formula & symmetry & case & lab value & theory & calculated smallest direct gap [eV] \\
\hline
tin platinum sulfide (SnPtS$_{4}$) & P2/m & - & - & HSE06 hybrid DFT & 1.757 \\
Hf$_{2}$ZrSiO$_{8}$ & Pmm2 & - & - & revTPSS & 1.805 \\
ordered K$_{0.5}$Li$_{0.5}$S & P6$_{3}$/mmc & - & - & HSE06 hybrid DFT & 1.964 \\
zinc-blende InP & F-43m & +1% uniaxial strain along [111] & unstrained InP (zincblende, F-43m): band gap 1.29 eV (300 K) & r2SCAN+rVV10 & 1.022 \\
HfNiSn half-Heusler & - & -1.5% uniaxial deformation along [111] & - & DFT (PBE) & 1.022 \\
tantalum niobium oxide (TaNbO$_{5}$) & P2/m & [010]–[100] shear strain: +2.25% & - & HSE06@PBE & 4.170 \\
cadmium zinc selenide (CdZn$_{5}$Se$_{6}$) & P3m1 & - & CdZn5Se6 (alloy, F-43m): band gap 2.43 eV (295 K, free-exciton photoluminescence) & PBE0@PBE & 2.437 \\
lithium scandium cobalt hydride (LiScCoH$_{5}$) & P4/nmm & -1.5% biaxial strain parallel to (001) & - & TPSS & 0.292 \\